DFT results

Hg in a 1000 nm Ga17In19N36 layer doped at 1 × 10¹⁸ cm⁻³; HSE06 with charge correction, band edges from PBE+U corrected to HSE06; transition level referenced to the VBM: 0.7422 eV
tetragonal CuAlGeSe4 (I-4); DFT-HSE06; computed band gap: 1.45 eV [experimental value: CuAlGeSe4 (tetragonal): band gap 2.34 eV]
orthorhombic Na2HgS2 (Ibam); DFT-HSE06; computed direct band gap: 2.14 eV
Si: silicon with 2 B added and 4 Si removed, in charge state −1, structure 2b4231; PBEsol; energy referenced to the starting point: -3.25 eV
orthorhombic Tl2Zn3S4 (010) surface (C222); DD-RSH-CAM, with the vacuum from r2SCAN; ionisation energy (DD-RSH-CAM): 4.70 eV; DD-RSH-CAM electron affinity: 1.93 eV
tetragonal MoN2 (I-42d); r2SCAN+rVV10; cell volume per atom: 23.9 A^3/atom
rhombohedral LaAu3O6 (R-3m); r2SCAN+rVV10; magnetic moment per atom: 0.00 Bohr magnetons per atom
monoclinic BiO2 (C2/c); r2SCAN+rVV10; ρ: 9.54 g/cm^3; energy relative to the most stable decomposition products: -13 meV/atom; cohesive energy: 3.92 eV/atom
BaCaSiS4 (Pnma); DFT-r2SCAN; cell volume per atom: 27.0 A^3/atom
orthorhombic PbSnF8 (010) surface (Cmmm); band alignment in G0W0 (on r2SCAN's bands); ionization energy (G0W0): 13.34 eV; depth of the G0W0 conduction band minimum below the vacuum level at the most stable surface: 7.38 eV
tetragonal Ta2NbBi (I4/mmm); r2SCAN+rVV10; ρ: 12.68 g/cm^3; energy relative to the most stable decomposition products: 17 meV/atom; cohesive energy: 6.51 eV/atom; DOS at the Fermi level: 0.82 per eV per atom
rhombohedral Ra3Pd8 (R3m); DFT-r2SCAN (remark: the magnetic order is undecided); magnetic moment per atom: 0.00 Bohr magnetons per atom
hexagonal WB2P4 (10-10) surface (P63mc); DFT-r2SCAN; work function: 5.20 eV
trigonal W10NiC10 (P3m1); DFT-r2SCAN; heat of formation: -0.05 eV/atom
Ni2ZnSi2 (P-3m1); DFT-r2SCAN; cell volume per atom: 12.5 A^3/atom
Cu3Au-type PdCu3 (111) surface; DFT-PBE; work function: 4.77 eV
Hf2VIr3 (R-3m); DFT-r2SCAN; computed band gap: 0.00 eV
tetragonal LaCuI4 (I41/a); DFT-r2SCAN; ρ: 5.52 g/cm^3; energy relative to the most stable decomposition products: 61 meV/atom; cohesive energy: 3.33 eV/atom
CsRbK2F4 (P4/mmm); DFT-r2SCAN; EST(h⁺): 1.11 eV; single-particle level of the hole polaron measured from the VBM: 4.19 eV
Se incorporated into Al27Ga21N48; HSE (32% exact exchange) with Kumagai-Oba charge correction; (+/−) level depth: -0.0881 eV; vertical ionization energy of the defect: 0.794 eV
HF assisted by trifluoroacetic acid at T = 160 °C and P = 1500 Pa; B3LYP-D3(BJ) (remark: the pressure is the additive's, beside 1,000 Pa of HF); transition state energy on oxide with the additive: 0.26 eV
Pb2SnF6 (Cmcm); r2SCAN+rVV10; heat of formation: -2.51 eV/atom
trigonal SrTiTeO6 (P312); r2SCAN+rVV10; magnetic moment per atom: 0.00 Bohr magnetons per atom
InAs subjected to a strain of +0.5%; HSE with spin-orbit coupling, exact exchange interpolated by composition; height of the lowest X or L conduction-band minimum: 1.19 eV
GaAs: GaAs with 1 Te added and 3 As removed, in charge state −1, structure f8cd52; PBEsol; energy referenced to the starting point: -0.82 eV
Nd2NiRhC4 (Pmm2), (111) surface; RPBE; Ead of C using RPBE: 2.37 eV
K2GeF6 (P63mc); an estimate of Eu²⁺'s light (r2SCAN+U ΔSCF and a learned potential's force constants); estimated FWHM of the Eu²⁺ emission band at 300 K: 234 meV
KLaTe2 (R-3m); an optimally tuned hybrid with spin-orbit coupling; computed band gap: 2.45 eV
LiSnS2 (P-3m1), (10-10) surface; r2SCAN+rVV10; work function: 5.05 eV
orthorhombic Ac3PtGe2 (Pnma); DFT-r2SCAN; cell volume per atom: 30.2 A^3/atom
rhombohedral SrCeN2 (R-3m); r2SCAN+rVV10; cell volume per atom: 17.0 A^3/atom [experimental value: volume 17.00 Å³/atom (diffraction)]
orthorhombic ThRu2SiC (Cmcm); DFT-r2SCAN; cell volume per atom: 15.8 A^3/atom